DFT results

We ran hybrid DFT (HSE06) on tetragonal BaMoO<sub>4</sub> and found that its volume is 17 Å³ per atom. When BaMoO4 (I41/a) is measured, the volume is 16.67 Å³/atom (298 K, diffraction). When TaW in Pm-3m is calculated with DFT (PBEsol), the volume is 17 Å³ per atom. We ran MACE-MPA-0 (machine-learned potential) on ordered ZrIn<sub>0.5</sub>Al<sub>0.5</sub> in Cmmm and found that its volume is 21 Å³ per atom. When rocksalt InN in Fm-3m is calculated with PET-OMat-S (machine-learned potential), the volume is 13 Å³ per atom. Experimentally, InN (P63mc) has a volume of 15.39 Å³/atom (diffraction). We ran DFT (PBEsol) on Cl<sub>2</sub>CrFIn in P4/mmm and found that its volume is 20 Å³ per atom. We ran DFT (PBEsol) on ordered PbCdS<sub>1.5</sub>Se<sub>0.5</sub> in R3m and found that its volume is 23 Å³ per atom. We ran DFT (PBEsol) on CaCoSi in P4/nmm and found that its volume is 18 Å³ per atom. We ran optB86b-vdW on Mo<sub>3</sub>Ta in P4/mmm and found that its volume is 16 Å³ per atom.